## V₂Cu [P2₁/m]
DFT (r2SCAN) results
D_calc: 7.16 g/cm3
decomposition energy (negative if stable): 18 meV atom⁻¹
cohesive energy: 4.40 eV/atom
Fermi-level density of states: 0.64 per eV per atom

## SmNi2Sb2 [P4/nmm]
DFT (r2SCAN) results
remark: 4f levels left out
computed electronic band gap: 0.00 eV

## (001)-oriented ErRh₂Si₂ surface [I4/mmm]
DFT (r2SCAN) results
work function Φ: 2.94 eV

## zincblende MgTe, temperature: 300
Boltzmann equation in r²SCAN results
average lattice thermal conductivity at 300 K (r2SCAN): 18.08 W/m·K
lowest directional κ_L at 300 K (r2SCAN, phonon BTE): 18.08 W/m·K
ratio of maximum to minimum directional lattice thermal conductivity at 300 K from the Boltzmann transport equation with the r2SCAN functional: 1.00
mean phonon Γ/ω (r2SCAN, 300 K): 0.8 %
wave-like tunneling fraction of the lattice thermal conductivity at 300 K from the Boltzmann transport equation with r2SCAN: 1.00 %

## TaRu₂ [I4/mmm]
DFT (r2SCAN) results
D_calc: 13.79 g/cm3
decomposition energy (negative if stable): 248 meV atom⁻¹
cohesive energy: 6.96 eV/atom
Fermi-level density of states: 0.89 per eV per atom

## As4Te3Se3 [R3m]
hybrid DFT (HSE06) results
computed electronic band gap: 0.61 eV
lab value: As2Se1.5Te1.5 (alloy, amorphous): optical gap 0.94 eV (optical absorption edge)

## Sr₂Ta₂O₇ [Cmcm]
DFT (r2SCAN) results
magnetic moment: 0.00 μB/atom

## Pb2La4ICl2 [P-3m1]
rev-vdW-DF2 results
magnetic moment: 0.00 μB/atom

## Y₅Ti₃N₈ [R3̄m]
DFT (r2SCAN) results
r2SCAN square-wire resistivity ρ (w = 8 nm, T = 300 K, any SOC correction included): 57.2 μΩ cm
Drude relaxation time at 300 K (r2SCAN, with any spin-orbit correction): 5.2 fs
ρ_ph(77 K) from Ziman's formula (r2SCAN, with any SOC correction): 5.68 μΩ cm
unscreened plasma frequency (r2SCAN, spin-orbit corrected where applicable): 4.77 eV
temperature coefficient of the phonon-limited resistivity at 300 K: 0.401 % per K
r2SCAN electrical resistivity anisotropy ratio (max/min, including any SOC correction): 1.15

## TiNb4Se2S2 [C2/m]
phonons alone in r²SCAN, at 300 K results
mean free path of conduction electrons at 300 K with the r2SCAN meta-GGA: 3.0 nm

## MgAg₂In [Fm3̄m]
isotropic Eliashberg theory in r²SCAN results
r2SCAN-based isotropic Migdal–Eliashberg critical temperature corrected for spin-orbit interaction where applicable: 0.0 K

## Sn₂BiTe [R3̄m]
r²SCAN+rVV10 results
B_0: 51 GPa

## gamma-TeO₂
hybrid DFT (HSE06) results
computed minimum direct band gap: 4.47 eV
computed E_gap with SO coupling: 4.11 eV
lab value: TeO2 (alpha-TeO2 (paratellurite), P41212): smallest direct gap 3.79 eV (powder, diffuse reflectance spectroscopy); TeO2 (amorphous): optical gap 3.79 eV (UV optical absorption)

## CsDy2Cl7 [Pnma]
r²SCAN+rVV10 results
cell volume per atom: 28.4 A^3/atom

## Hf₂N₂S [Immm]
an optimally tuned hybrid (PBE-based, with a spin-orbit correction) results
computed band gap indirectness (E_dir − E_g) from the optimally tuned hybrid: 0.00 eV

## LaGaTe₂ [P2₁/m]
r²SCANh results
static k value: 31.1

## TlSe-type TlInS₂ [I4/mcm]
r²SCAN, harmonic results
r2SCAN wavenumber of the lowest Γ-point optical phonon (negative when imaginary): -6 cm⁻¹
r2SCAN maximum zone-center phonon frequency without the nonanalytic correction: 337 cm⁻¹
ω_min at cell-doubling q-points (r2SCAN, negative if imaginary): -6 cm⁻¹
largest imaginary phonon frequency (r2SCAN, given as negative, 0 if none): -6 cm⁻¹
r²SCAN maximum phonon frequency ω_max: 337 cm⁻¹

## ZnTiNb₂O₈ [C2/c]
DFT (r2SCAN) results
B_0: 180 GPa

## ZrNbAl₆ [P4/mmm]
DFT (r2SCAN) results
ΔH_f: -0.48 eV/atom

## ZnNb₃S₆ [P6₃22]
DFT (r2SCAN) results
D_calc: 4.89 g/cm3
decomposition energy (negative if stable): 22 meV atom⁻¹
cohesive energy: 5.07 eV/atom
Fermi-level density of states: 0.31 per eV per atom

## (0001)-oriented InSnTe₂ surface [R3̄m]
r²SCAN+rVV10 results
work function Φ: 4.01 eV

## Pr₂AgAu [P2₁/m]
DFT (r2SCAN) results
cell volume per atom: 27.0 A^3/atom

## LaYO2(O2) [Cm]
DFT (r2SCAN) results
static k value: 14.3

## Sc₅Hf₃N₈ [R3̄m]
DFT (r2SCAN) results
ρ(300 K): 10.1 μΩ cm

## Ti5Os [Cmmm]
DFT (r2SCAN) results
intermediate principal plasma energy normalized to the largest: 0.74
solar absorptivity of a planar surface: 43 %
daylight transmittance at a film thickness of 10 nm: 18 %
−Re(ε)/Im(ε) at a wavelength of 633 nm: 0.00
power reflection coefficient at 633 nm: 53 %
633 nm reflectivity contrast between light polarizations: 5 points

## Zr4AlGe [I422]
DFT (r2SCAN) results
magnetic moment: 0.00 μB/atom

## Li₄OsH₆ [R3̄c]
DFT (r2SCAN) results
cell volume per atom: 8.9 A^3/atom

## (100)-oriented rock-salt InP surface
DFT (r2SCAN) results
surface energy σ: 0.48 J/m^2
lab value: InP (F-43m): surface energy 0.86 J/m² (single crystal, (110) face, indentation bend fracture)

## YAl₂Si₂ [P3̄m1]
linear response in r²SCAN results
electron-phonon coupling constant λ: 0.28

## TiVFe6 [P4/mmm], (111) surface
DFT (r2SCAN) results
work function Φ: 4.17 eV

## Gd₃YO₆ [R3̄]
DFT (r2SCAN) results
D_calc: 7.00 g/cm3
decomposition energy (negative if stable): 15 meV atom⁻¹
cohesive energy: 7.07 eV/atom

## (121)-oriented Zr₆ZnO surface [P1̄]
DFT (r2SCAN) results
work function Φ: 3.85 eV